Simulation summary

An atomically thin sheet of Sn2SSe3 [No. 6] (2L) was studied in PBEsol+D3(BJ) (remark: doubtful), where its electron affinity equals 5.4 eV.
Within PET-MAD-S 1.6+D3(BJ) (machine-learned potential), CsPbBrCl2 perovskite [No. 123] (remark: doubtful: the cell and its end members may not have kept one structure) is found to have an energy of mixing ΔE_mix (reference states: CsPbBr3 and CsPbCl3, both in space group Pm-3m) of 1.896 meV per atom.
Manganese incorporated on the molybdenum sublattice (Mn_Mo) in TaWMo2 [No. 225] (1 out of 16) was studied in DFT-PBE, where its electronic density of states near the Fermi level (within about 0.4 eV) equals 0.492 states/eV per atom.
Within WC, a MgCdSe2(11-20) slab [No. 160] (4.3 Å thin film) is found to have an ionization potential (IP) of 6.1 eV.
Within mBJ, NaLiN2O6 [R-3] (remark: doubtful) is found to have an electron effective mass m* of 5.77 mₑ.
A neutral Nb vacancy (site 2 of 4) in HfTaNb4N6 [Amm2] (24-atom cell) was studied in DFT-PBEsol, where its average outward displacement of the defect's nearest neighbors equals 0.074 Å and its greatest distance moved by any host atom equals 0.094 Å.
Within DFT-r2SCAN, rutile HfO2 [No. 136] is found to have a cell volume per atom of 12 Å³/atom. In the lab, HfO2 (P21/c) shows a volume of 11.53 Å³/atom (diffraction).
Sr2SnBiP2 [No. 99] was studied in DFT-r2SCAN (remark: doubtful), where its electronic density of states near the Fermi level (within about 0.2 eV) equals 0.259 states/eV per atom.
MgZnNi4O8 [I-4] was studied in DFT-PBEsol (remark: doubtful: the cell and its end members may not have kept one structure), where its energy of mixing ΔE_mix (reference states: MgNi2O4 and ZnNi2O4, both in space group I41/a) equals -0.809 meV per atom.
A neutral germanium vacancy defect (Vac_Ge) in Ge3Si3N8 [No. 146] (periodic cell with 28 atoms) was studied in DFT-PBEsol, where its average outward displacement of the defect's nearest neighbors equals 0.001 Å and its greatest distance moved by any host atom equals 0.124 Å.
InGaPSb [No. 8] was studied in DFT-PBEsol, where its cell volume per atom equals 27 Å³/atom.
Within GW (G0W0 from PBEsol), BeBrCl [No. 46] is found to have a calculated energy gap of 8.3 eV.
Within DFT-PBE, Ga2AlSbAs2 [No. 119] (remark: doubtful: it includes the strain energy of another functional's geometry) is found to have a formation energy per atom of -0.3 eV atom⁻¹.
Within DFT-r2SCAN, tin incorporated on the arsenic sublattice (Sn_As) in Th4AsP3 [No. 229] (1 out of 4) is found to have a substitution energy E_sub of 2.5 eV.
Within DFT-PBEsol, neutral germanium on the mercury site (Ge_Hg) in V6HgGe [No. 200] (periodic cell with 32 atoms) is found to have a largest atomic spin magnetic moment of 0.041 Bohr magnetons.
Within DFT-PBEsol, the (101) surface of SrCaF4 [P4/mmm] (6.5 Å film) is found to have a surface energy γ of 0.4 J m⁻².
A neutral hafnium vacancy defect (Vac_Hf) in Hf3TiN4 [No. 221] (periodic cell with 32 atoms) was studied in DFT-r2SCAN, where its electronic density of states near the Fermi level (within about 0.4 eV) equals 0.340 states/eV per atom.
Within DFT-r2SCAN, a neutral native zinc interstitial (Zn_i) in Hg2ZnTeS2 [No. 8] (periodic cell with 30 atoms) is found to have a greatest distance moved by any host atom of 1.572 Å.
Gold incorporated on the rhodium sublattice (Au_Rh) in RuRhAl2 [No. 123] (12.5% Au substitution) was studied in DFT-r2SCAN, where its cell parameter a equals 4.206 Å, its cell length c equals 3.009 Å, its average distance from the impurity site to the 8 nearest atoms equals 2.660 Å and its volume change per atom equals 0.864 %.
Within DFT (LDA), an In2Ga2AlP5(010) slab [No. 44] (7.9 Å thin film) is found to have an electron affinity of 4.4 eV.
SiGe3O8 [No. 3] was studied in DFT-r2SCAN (remark: doubtful), where its orientationally averaged effective hole mass (harmonic average) equals 1.051 mₑ.
Within HSE06@PBE, YInGa4Al2N8 [No. 8] (remark: doubtful: the step to a band edge, which was taken from another method's bands, may not hold here) is found to have a calculated energy gap of 2.8 eV.
Within r2SCAN+D3(BJ), a neutral hydrogen interstitial (H_i) in WTiMo2S8 [No. 187] (supercell size: 36 atoms, reference: pure elements) is found to have a defect formation enthalpy ΔHf of 1.5 eV.
Within DFT-PBEsol, L10 NiFe [No. 123] is found to have an electronic density of states near the Fermi level (within about 0.2 eV) of 0.635 states/eV per atom, an average Fermi velocity of 4.596 10⁵ m/s, an electron spin polarization in an energy window around EF of -28.94 % and a largest atomic spin magnetic moment of 2.541 Bohr magnetons. In experiments on NiFe (alloy, Fm-3m), the ordered moment is 2.6 μB (for Fe, neutron diffuse scattering).